Calculated properties

MgRh<sub>2</sub>NiC (P4/mmm, no. 123) / WC / volume 12.3 Å³/atom
In<sub>3</sub>AlP<sub>3</sub>Sb (Pmm2, no. 25) / PET-OMat-S+D3(BJ) (machine-learned potential) / lowest optical phonon at the zone centre (negative if imaginary) 57.87 cm⁻¹
SrCa<sub>2</sub>Ga<sub>4</sub> (Immm, no. 71), (001) plane strained biaxially by +3.6% / PBEsol / volume 26.6 Å³/atom
zincblende HgTe / r2SCAN / shear modulus (Hill average) 13.57 GPa / Young's modulus (Hill average) 36.57 GPa / elastic constant C11 50.14 GPa / elastic constant C12 34.92 GPa / elastic constant C44 19.97 GPa / Poisson's ratio (Hill average) 0.348; vs experiment: shear modulus 14.7 GPa, Young's modulus 39.4 GPa (290 K, Hill average from single-crystal stiffnesses), C11 54.8 GPa (zincblende, 290 K), C12 38.1 GPa (zincblende, 290 K), C44 21.1 GPa (single crystal), Poisson's ratio 0.35 (290 K, Hill average from single-crystal stiffnesses)
V<sub>2</sub>MoTe<sub>6</sub> (C2/m, no. 12) / r2SCAN+D3(BJ) / lattice constant a 17.18 Å / lattice constant b 3.551 Å / lattice constant c 7.985 Å / density 7.097 g/cm³ / mean distance to the nearest neighbour 2.622 Å / β of the conventional cell 112.2 °
SiSSe (C2/m), -3% biaxial strain in the (001) plane / SevenNet-0+D3(BJ) (machine-learned potential) (remark: without LO-TO splitting) / top optical phonon 576 cm-1
Rb<sub>2</sub>HgGeSe<sub>4</sub> (I-42m, no. 121) / HSE12 / calculated band gap 2.93 eV
Al<sub>4</sub>Se<sub>4</sub>BrClI<sub>2</sub> (P1, no. 1) / SG4 (remark: doubtful: it includes the strain energy of another functional's geometry) / energy of formation -0.89 eV/atom
Ba<sub>2</sub>Zn<sub>2</sub>O<sub>2</sub>SeTe (P3m1, no. 156) / PBEsol (remark: doubtful) / static permittivity 12.2
Li<sub>2</sub>ThGeSe<sub>2</sub>S<sub>2</sub> (P2/m, no. 10) / PBEsol / hole mass (harmonic mean over directions) 0.317 m_e / shear modulus (Hill average) 25.07 GPa / Young's modulus (Hill average) 63.47 GPa / highest zone-centre vibration of the computed cell 310.7 cm⁻¹ / Poisson's ratio (Hill average) 0.266 / longitudinal speed of sound in a polycrystal 3.882 km/s
ZrVNiSi<sub>3</sub> (Amm2, no. 38) / r2SCAN / lowest optical phonon at the zone centre (negative if imaginary) 113.2 cm⁻¹
NaBeSb (P6<sub>3</sub>/mmc, no. 194) / r2SCAN / energy of formation -0.30 eV/atom
Cd<sub>2</sub>SnHgS<sub>2</sub>Te<sub>2</sub> (Cm, no. 8) / BEEF-vdW (remark: doubtful: the cell and its end members may not have kept one structure) / energy of mixing from CdHgSTe and CdSnSTe in the Cm structure 28.04 meV/atom
Al<sub>3</sub>NP<sub>2</sub> (P6<sub>3</sub>mc, no. 186), at p = 2.5 GPa / HSEsol / calculated band gap 0.88 eV
GaAl<sub>4</sub>As<sub>4</sub>Bi (I-4m2, no. 119) / GFN1-xTB (tight binding) / lowest optical phonon at the zone centre (negative if imaginary) -31.41 cm⁻¹
Ra<sub>2</sub>ZrSnO<sub>6</sub> (Fm-3m, no. 225), under biaxial strain of +2% in the (001) plane, other dimensions fixed / PBEsol / lowest optical phonon at the zone centre (negative if imaginary) 83.43 cm⁻¹ / mean electronic relative permittivity 4.852 / long-wavelength refractive index (mean over directions) 2.203 / birefringence (extraordinary less ordinary index) -0.001